DFT results

Calculations on CsLi2In2Sn2 in R-3m with r2SCAN yield an atomic volume of 29.8 Å^3/atom.
With PBE, we obtain for ScV2Si2 in I4/mmm an atomic volume of 15.5 Å^3/atom.
Calculations on Cs3Fe2W9O30 in P1 with r²SCAN+U yield a G-modulus of 44 GPa and a tensile modulus of 116 GPa.
With r2SCAN, we obtain for monoclinic Cu2SiS3 in Cc an atomic volume of 17.4 Å^3/atom.
Calculations on LaGa2 in I41/amd with r2SCAN yield a formation energy from the elements of -0.80 eV/atom. Measurements on LaGa2 (P6/mmm) find a formation enthalpy of -207 kJ/mol (298.15 K, liquid gallium solution calorimetry).
Calculations on KAgFeSe2 in Cccm with r2SCAN yield a formation energy from the elements of -0.71 eV/atom.
Calculations on P3N3Br8Cl2 in Cm with r²SCAN+D4 yield a ρ of 2.94 g cm⁻³.
With r2SCAN, we obtain for Zn2Al in P-3m1 a ρ of 5.85 g cm⁻³, an energy above the convex hull of competing phases of 23 meV atom⁻¹, a cohesive energy per atom of 2.16 eV/atom and a density of states at the Fermi energy of 0.24 per eV per atom.
Calculations on delta-TiH2 with r2SCAN yield a ρ of 3.85 g cm⁻³, an energy above the convex hull of competing phases of -60 meV atom⁻¹ and a density of states at the Fermi energy of 0.48 per eV per atom. In experiments on TiH2 (Fm-3m), the density is 3.75 g/cm³ (fcc).
Calculations on Fe3Ga2Ge in P6/mmm with r2SCAN (remark: the magnetic order is undecided) yield a net spin moment of 0.97 Bohr magnetons per atom.
With HSE06, we obtain for LaTaO4 in Pmma a net spin moment of 0.00 Bohr magnetons per atom.
Calculations on CrClF in Pmmn with PBE yield a formation energy from the elements of -1.54 eV/atom.
With PBE, we obtain for TmNi4B in P6/mmm a G-modulus of 79.3 GPa and a tensile modulus of 205 GPa.
Calculations on VI2 in Pnnm with r²SCAN+U+rVV10 yield an atomic volume of 31.6 Å^3/atom.
With r²SCAN+U, we obtain for Gd3CrO5Te in P4mm an atomic volume of 16.2 Å^3/atom.
With r²SCAN+rVV10, we obtain for NaCaSb in F-43m an atomic volume of 32.9 Å^3/atom.